cubic Ag3AsO4 [P-43n] ((001) plane strained biaxially by -2%) was studied in DFT-HSE06 (remark: doubtful), where its calculated band gap equals 1.2 eV. Measurements on unstrained Ag3AsO4 (P-43n) find a band gap of 1.55 eV (powder, diffuse reflectance).
orthorhombic Nb-Rh compound NbRh [Pmma] was studied in DFT-r2SCAN, where its formation energy equals -0.4 eV per atom.
Within MACE-MPA-0 (machine-learned potential), monoclinic SrAuO2 (strontium gold oxide) [C2/m] is found to have a volume of 16 Å³ per atom.
cubic SrTiO3 was studied in PBEsol+U, where its calculated band gap equals 2.2 eV. When it is measured, the band gap is 3.22 eV.